Simulation summary

PBE predicts that Ga4PAs2Sb (Cm) has an average volume per atom of 25 Å3/atom.

PET-OMAD-S (machine-learned potential) gives Ga3AlAs4 (Pm) (+2% biaxial strain in the (001) plane) an average volume per atom of 24 Å3/atom.

RPBE gives ordered Sn$_{1.5}$Ge$_{0.5}$C (I$\bar{4}$m2) (uniaxial [110] strain of +1.5%) an average volume per atom of 22 Å3/atom.

rigid-ion Morse (force field) predicts that BaO$_{6}$SnSrTi (Pmmm) (uniaxial [001] strain of +1%) has an average volume per atom of 13 Å3/atom.

PBEsol predicts that the potassium lanthanum magnesium oxide KLaMg$_{2}$O$_{4}$ (P4/mmm) (under biaxial strain of -3% in the (001) plane) has an average volume per atom of 14 Å3/atom.

PBEsol predicts that Co2HfPt2 (I4/mmm) has an average volume per atom of 15 Å3/atom.

MACE-MPA-0 (machine-learned potential) predicts that AsB$_{3}$Ga$_{3}$N$_{5}$ (Cm) has an average volume per atom of 12 Å3/atom.

PET-OMat-S (machine-learned potential) gives cubic PbTiO3 (Pm-3m) an average volume per atom of 13 Å3/atom. In experiments on PbTiO3 (P4mm), the volume is 12.67 Å³/atom (158 K, diffraction).

PBEsol gives NaGeI3 (R3m) an average volume per atom of 40 Å3/atom.

rigid-ion Morse (force field) predicts that TiSiO4 (F-43m) (-0.75% biaxial strain in the (001) plane) has an average volume per atom of 20 Å3/atom.

r2SCAN predicts that the cadmium tin magnesium oxide CdSnMgO$_{3}$ (Pmm2) has an average volume per atom of 17 Å3/atom.

PBEsol gives the ruthenium iridium niobium oxide RuIr$_{2}$NbO$_{8}$ (Cmm2) an average volume per atom of 11 Å3/atom.

PBE+D3 gives MgS (P63mc) (-1.2% biaxial strain in the (0001) plane) an average volume per atom of 23 Å3/atom. Experiment gives unstrained MgS (Fm-3m) a volume of 17.61 Å³/atom (diffraction).

PBEsol predicts that Y2In3GaN6 (Pmm2) (at 4 GPa) has an average volume per atom of 12 Å3/atom.

r2SCAN gives GaO$_{4}$P (I$\bar{4}$) (uniaxial [110] strain of +2.4%) an average volume per atom of 15 Å3/atom. When unstrained GaO4P (P3121) is measured, the volume is 12.74 Å³/atom (293 K, diffraction).

PBE predicts that alpha-N$_{4}$Si$_{3}$ (under biaxial strain of +2.4% in the (11$\bar{2}$0) plane) has an average volume per atom of 11 Å3/atom. Measurements on unstrained N4Si3 (P31c) find a volume of 10.49 Å³/atom (diffraction).

PBE gives Ba2ZrTiO6 (P4/mmm) (+2% biaxial strain in the (100) plane) an average volume per atom of 15 Å3/atom.

PBEsol gives TaNbO5 (P2/m) an average volume per atom of 14 Å3/atom.

PBE gives the indium aluminum phosphide In$_{2}$AlP$_{3}$ (Imm2) an average volume per atom of 25 Å3/atom.

MACE-MPA-0+D3(BJ) (machine-learned potential) gives CaSrZr2O6 (P4/mmm) an average volume per atom of 14 Å3/atom.

RPBE predicts that ordered Cd$_{0.75}$Hg$_{0.25}$S$_{0.25}$Te$_{0.75}$ (Pm) (under biaxial strain of -0.5% in the (100) plane) has an average volume per atom of 34 Å3/atom.

PET-MAD-S 1.6 (machine-learned potential) gives the hafnium tin oxide HfSn$_{3}$O$_{8}$ (I$\bar{4}$2m) (at 7.5 GPa) an average volume per atom of 11 Å3/atom.

PET-MAD-S 1.6 (machine-learned potential) gives AuGe$_{3}$La$_{2}$Si$_{3}$ (Amm2) an average volume per atom of 22 Å3/atom.

PW91 gives ordered In$_{0.5}$Al$_{0.5}$ (R$\bar{3}$m) an average volume per atom of 22 Å3/atom.

PET-MAD-S 1.6 (machine-learned potential) gives ordered Hf$_{0.5}$Zr$_{0.5}$O$_{2}$ (I4$_{1}$/a) (uniaxial [001] strain of -0.8%) an average volume per atom of 11 Å3/atom.

LDA predicts that the platinum copper arsenide PtCu$_{3}$As$_{2}$ (P$\bar{4}$m2) has an average volume per atom of 14 Å3/atom.

PBE+D3(BJ) predicts that InB3N2P2 (P3m1) has an average volume per atom of 12 Å3/atom.

LDA predicts that the platinum palladium nickel silicide PtPd$_{2}$NiSi$_{4}$ (Pm) (under biaxial strain of -1.5% in the (001) plane) has an average volume per atom of 14 Å3/atom.

PET-OMat-S (machine-learned potential) predicts that fluorite-type H$_{2}$Sc has an average volume per atom of 9 Å3/atom. Measurements on H2Sc (Fm-3m) find a volume of 9.12 Å³/atom (diffraction).

GFN1-xTB (tight binding) predicts that GeSi$_{2}$ (Imm2) (at 0.5 GPa) has an average volume per atom of 23 Å3/atom.

MACE-MPA-0 (machine-learned potential) gives SbTeTh (P4/nmm) (under biaxial strain of +1% in the (001) plane) an average volume per atom of 30 Å3/atom.

optB88-vdW predicts that ordered W$_{0.5}$Mo$_{0.5}$SeTe (P3m1) (under biaxial strain of +2% in the (0001) plane) has an average volume per atom of 25 Å3/atom.